First-principles data

| Crystal | Symmetry | Case | experimental value | Theory | V/N [Å³ per atom] |
|---|---|---|---|---|---|
| cubic perovskite PbVO3 | - | - | PbVO3 (P4mm): volume = 13.45 Å³/atom (90 K, diffraction) | PET-OMat-S (machine-learned potential) | 12.2 |
| Pb5S2SeTe2 | #107 | - | - | TM | 30.1 |
| Na4GaCl5 | #12 | - | - | DFT (PBEsol) | 22.8 |
| Mn2CoS2O4 | Cm | +1.6% uniaxial strain along [010] | - | r2SCAN+rVV10 | 13.0 |
| BaAg2PbSi | #107 | - | - | DFT (r2SCAN) | 25.1 |
| Zr6MnSn2 | P-62m | at 2 GPa | - | hybrid DFT (HSE06) | 21.0 |
| C4H12Br4FeP | F-43m | - | - | HSE06+D3 | 15.7 |
| CaGa2S4 | I422 | - | CaGa2S4 (P21/c): volume = 22.55 Å³/atom (270 K, diffraction) | DFT (r2SCAN) | 22.2 |